First-principles data

cubic K₄SnS₄ (space group P-43m) / PW91 / volume 31.4 Å³/atom
orthorhombic Ta₃Ni₂Al₄ (space group C222) / GGA-PBEsol / density of states within about 0.2 eV of the Fermi level 0.818 states/eV per atom
SiGe (space group P-3m1), +3% biaxial strain in the (0001) plane / Tersoff (force field) / energy relative to the unstrained cell 22.75 meV/atom / mean in-plane stress, positive in tension 5.447 GPa
tetragonal TiNiZn₂ (space group P4/mmm) / GGA-PBE / density of states within about 0.2 eV of the Fermi level 0.861 states/eV per atom / mean Fermi velocity 3.343 10⁵ m/s
trigonal GaSc₂N₃ (space group P3m1) / GGA-PBE / volume 13.6 Å³/atom
Cd2HgS3 (space group P3m1) / Stillinger-Weber (force field) / bulk modulus 63 GPa
rhombohedral sodium metabismuthate (space group R3c) / GGA-PBEsol (remark: doubtful) / hole mass (harmonic mean over directions) 6.596 m_e
monoclinic Mo₄S₅Se₃ (space group Pm), Pm order with 35% unlike pairs / GFN1-xTB (tight binding) (remark: doubtful: it relaxed to a cell whose proportions differ from the given one's by over 8%) / energy relative to the Pm order with 50% unlike pairs 4.795 meV/atom
BiSbSeTe₂, 2D form, +1.5% biaxial strain in its plane / GGA-PBEsol / electron effective mass 0.09 m_e
tetragonal Sn₃C₂Ge (space group I-4m2), +2% uniaxial strain along [110] / PBE+D3(BJ) / volume 19.9 Å³/atom
monoclinic Al₂PAs (space group Cm), at 3 GPa / GGA-PBEsol (remark: doubtful) / electron effective mass 0.30 m_e
antifluorite dimagnesium germanide (space group Fm-3m) / vdW-DF2 / lowest optical phonon at the zone centre (negative if imaginary) 197.2 cm⁻¹
Mg3ZnO4 (space group R-3m), +0.5% uniaxial strain along [11-20] / r²SCAN / energy relative to the unstrained cell 0.216 meV/atom / uniaxial stress, positive in tension 1.458 GPa
Sn2SeS3, sheet / HSE06@PBE / electron affinity 5.08 eV
monoclinic Zn₂SnGeN₄ (space group Pc), at 2.5 GPa / PET-OMat-S+D3(BJ) (machine-learned potential) / volume 12.3 Å³/atom
hexagonal AgGaSSe (space group P-6m2) / PBE+D3(BJ) / density 5.073 g/cm³ / mean distance to the nearest neighbour 2.413 Å / lattice constant a 3.897 Å / lattice constant c 14.37 Å / mean distance from the Ag site to its 4 nearest neighbours 2.474 Å
monoclinic HgZn₃Se₄ (space group Cm) / HSE06@PBE / calculated band gap 1.48 eV
zircon (ZrSiO₄) / r²SCAN / calculated smallest direct gap 5.534 eV
tetragonal gallium monoselenide (space group I4/mcm) / PET-OMAD-S (machine-learned potential) / volume 22.3 Å³/atom [measured: GaSe (P63/mmc): volume 24.13 Å³/atom (diffraction)]
orthorhombic Sn₂SiGeO₈ (space group Pmmm), +0.5% uniaxial strain along [100] / GGA-PBEsol / electron effective mass 0.22 m_e
orthorhombic Pb₃GeSn₂ (space group Imm2) / PBE+D3(BJ) / formation energy 0.23 eV/atom
hexagonal Pd₆GeSi₂ (space group P-6), +1.5% biaxial strain in the (0001) plane / GGA-PBE / lattice constant a 6.723 Å / lattice constant c 3.411 Å / density 9.542 g/cm³ / mean distance to the nearest neighbour 2.502 Å / shortest distance from Pd to its first shell of neighbours 2.450 Å / longest distance from Pd to its first shell of neighbours 2.950 Å
B2 AuMg (space group Pm-3m) / GGA-PBE / formation energy -0.62 eV/atom
V2Pt3SSe9 (space group P3m1), +1.5% shear strain between [0001] and [1-100] / PBE+D3(BJ) / mean distance to the nearest neighbour 2.499 Å / shortest distance from Pt to its first shell of neighbours 2.497 Å / longest distance from Pt to its first shell of neighbours 2.505 Å
monoclinic Y₂Sc₃AlN₆ (space group Cm) / GGA-PBEsol / volume 12.0 Å³/atom
gallium mononitride, +2% biaxial strain in the (0001) plane, other dimensions held / PBE0@PBE / calculated band gap 3.52 eV [measured: unstrained GaN (P63mc): band gap 3.45 eV (298 K, direct)]
monoclinic TaWTiN₃ (space group Cm), +1% uniaxial strain along [010] / GGA-PBE / longest distance from Ta to its first shell of neighbours 2.222 Å / mean transverse strain -0.213 %
GeBiGaS4 (space group I-4m2) / PET-OMat-S (machine-learned potential) / volume 22.3 Å³/atom
cubic perovskite SrNbO₃, -2.25% biaxial strain in the (001) plane / GGA-PBE / density 5.867 g/cm³ / mean distance to the nearest neighbour 2.162 Å / shortest distance from Sr to its first shell of neighbours 2.803 Å / longest distance from Sr to its first shell of neighbours 2.857 Å / strain normal to the (001) plane 1.472 %
tetragonal BaAl₄ (space group I4/mmm), at 1 GPa / PBE+D3(BJ) / volume 22.5 Å³/atom
SnSeTe, 2D form, +2.4% biaxial strain in its plane / r²SCAN (remark: doubtful) / electron affinity 5.28 eV
Mg2SiGeO6 (space group R3) / MACE-MPA-0 (machine-learned potential) (remark: without LO-TO splitting) / highest zone-center phonon 741 cm-1